DFT results

Crystal; Space group; System; Functional; Remark; Volume [Å3/atom]; lab value
PdSi3P4; I-42m; -; r²SCAN; -; 18.2; -
Ni3Ag6In2; C2/m; -; GGA-PBEsol; -; 15.5; -
Pb2SeTe; Imma; -; LDA; -; 30.5; -
tetragonal Ta₅Mn₄Ni; P4/mmm; under 12 GPa; PET-OMat-S (machine-learned potential); -; 13.7; -
zinc-blende HgSe; F4̄3m; -; GGA-PBEsol; -; 28.8; volume = 28.15 Å³/atom (diffraction)
tetragonal Co₇Ga; I4/mmm; -; HSEsol; doubtful; 11.2; -
L10 VRh; -; under uniaxial strain of +1% in the [100] direction; r²SCAN; -; 13.5; unstrained VRh (P4/mmm): volume = 13.58 Å³/atom (diffraction)
O; P42/mnm; at 4 GPa; r²SCAN+D3(BJ); -; 12.8; -
triclinic C₁₈H₁₀Te₄; P1̄; -; r²SCAN+D3(BJ); -; 13.0; -
cubic PuGe₃; Pm3̄m; -; r²SCAN; not the ground state; 19.3; -
rhombohedral PdPbI₆; R3̄m; (0001) in-plane biaxial strain of +0.75%; r²SCAN-L; -; 43.5; -
orthorhombic Ti₃V₂Mn₃; Immm; -; MACE-MPA-0 (machine-learned potential); -; 13.3; -
monoclinic PbSi₄O₉; C2; -; r²SCAN+rVV10; -; 11.0; -
Li3SbS3; R-3; +2% biaxial strain in the (0001) plane; GGA-PBEsol; -; 20.3; -
orthorhombic Zr₂Zn₃Al₃; Pmmm; -; r²SCAN; -; 16.6; -
trigonal TiPt₂Si₆; P3̄m1; -; PET-OMat-S (machine-learned potential); -; 16.4; -
monoclinic HfZr₂Ni₄As₄; Pm; -; GGA-PBEsol; -; 15.7; -
orthorhombic B₄N₃As; Amm2; -; GFN1-xTB (tight binding); -; 7.9; -
orthorhombic BeHg₃Se₂Te₂; Pmm2; -; r²SCAN; -; 29.0; -
Sc8Ru6CoRh; Cmmm; +1.5% uniaxial strain along [010]; r²SCAN; -; 16.3; -
trigonal W₂Mo₂CrN₅; P3m1; P3m1-type order, 4% pairs of dissimilar atoms; GGA-PBEsol; -; 9.6; -
Hf2V3N5; P-6m2; -; GGA-PBEsol; -; 9.7; -
tetragonal HfPd₅Al₄; P4/mmm; -; HSE03; -; 15.0; -
cubic MgPo; F4̄3m; -; PBEsol+SOC; -; 37.0; -